Simulation summary

[revPBE+D3(BJ)] ordered Ge₀.₅Si₀.₅O₂ [No. 65], -1% uniaxial strain along [100]: volume = 8.6 Å³/atom
[PBEsol+D3(BJ)] In2AlN3 [Cmc21]: volume = 13.5 Å³/atom
[EAM (force field)] FeNi [No. 166], +0.5% biaxial strain in the (0001) plane: volume = 10.7 Å³/atom; vs experiment: unstrained FeNi (P4/mmm): volume 11.49 Å³/atom (diffraction)
[DFT-LDA] TaSe₂ (tantalum(IV) selenide) [No. 166]: volume = 20.8 Å³/atom; vs experiment: TaSe2 (P63/mmc): volume 21.75 Å³/atom (diffraction)